First-principles data

rev-vdW-DF2 gives monoclinic CuF₂ (remark: in its own antiferromagnetic order) a net spin moment of 0.00 μ_B/atom.
LDA gives Cu₄O₃ (I4₁/amd, No. 141) a net spin moment of 0.10 μ_B/atom.
vdW-DF-cx gives theta-Al₁₃Fe₄ a net spin moment of 0.00 μ_B/atom.
r2SCANh gives As₂Mn₂Zn (P3̄m1, No. 164) (remark: in its own antiferromagnetic order) a net spin moment of 0.00 μ_B/atom.
Experimentally, AlFe3 (Fm-3m) has a saturation moment per atom of 1.3 μB. optB86b-vdW predicts that AlFe₃ (Fm3̄m, No. 225) has a net spin moment of 1.47 μ_B/atom.
BLYP predicts that B₃Cd₄GdO₁₀ (Cm, No. 8) (remark: in its own antiferromagnetic order) has a net spin moment of 0.00 μ_B/atom.
LAK gives B₄Mn (P2₁/c, No. 14) (remark: in its own antiferromagnetic order) a net spin moment of 0.00 μ_B/atom.
HSEsol predicts that 1T-NiTe₂ (P3̄m1, No. 164) has a net spin moment of 0.12 μ_B/atom.
r2SCAN predicts that Br₂Mn (P3̄m1, No. 164) (remark: in its own antiferromagnetic order) has a net spin moment of 0.00 μ_B/atom.
r2SCAN+D3 predicts that rhombohedral TiF3 (R-3c) has a net spin moment of 0.25 μ_B/atom.
Experiment gives Fe2B (I4/mcm) a saturation moment per atom of 1.27 μB (0 K, absolute saturation). revTPSS gives tetragonal Fe2B (I4/mcm) a net spin moment of 1.27 μ_B/atom.
r2SCAN+D3 gives γ-Ni₃₁Si₁₂ a net spin moment of 0.00 μ_B/atom.
HSE06+D3 predicts that Cs₂F₆KMn (Fm3̄m, No. 225) has a net spin moment of 0.40 μ_B/atom.
As measured, CuLiO4V (Imma) has a saturation moment per atom of 0.1643 μB (single crystal, in a saturating field, along c, 1.3 K, pulsed-field magnetisation). B3LYP gives CuLiO₄V (Imma, No. 74) (remark: in its own antiferromagnetic order) a net spin moment of 0.00 μ_B/atom.
vdW-DF3-opt2 gives D8₈ Mn₅Si₃ a net spin moment of 0.16 μ_B/atom.
r2SCAN gives Au₂Ti (I4/mmm, No. 139) (remark: in its own antiferromagnetic order) a net spin moment of 0.00 μ_B/atom.
BEEF-vdW predicts that calcite-type CMnO₃ (remark: in its own antiferromagnetic order) has a net spin moment of 0.00 μ_B/atom.
In experiments on MnSe2 (P-3m1), the saturation moment per atom is 1.3 μB (monolayer, film, approximate, MBE-grown on GaSe-seeded GaAs). HSE06+D3 gives pyrite-type MnSe₂ (Pa3̄, No. 205) (remark: D3 may have made this false; in its own antiferromagnetic order) a net spin moment of 0.00 μ_B/atom.
PBEsol gives half-Heusler FeNbSb a net spin moment of 0.00 μ_B/atom.
In the lab, BiFeO3 (perovskite) shows a saturation moment per atom of 0.01 μB (in a saturating field, 5 K, weak ferromagnetism of canted antiferromagnet, epitaxial film, SQUID magnetometry). r2SCAN+U gives rhombohedral BiFeO₃ (R3c, No. 161) (remark: in its own antiferromagnetic order) a net spin moment of 0.00 μ_B/atom.
BEEF-vdW gives Heusler Pd₂SnTi (Fm3̄m, No. 225) a net spin moment of 0.00 μ_B/atom.
LAK predicts that lacunar spinel AlS₈V₄ (F4̄3m, No. 216) has a net spin moment of 0.54 μ_B/atom.
MS2 gives CdI2-type Cl₂V (remark: in its own antiferromagnetic order) a net spin moment of 0.00 μ_B/atom.
LDA predicts that Cl₂MoO (C2/m, No. 12) has a net spin moment of 0.00 μ_B/atom.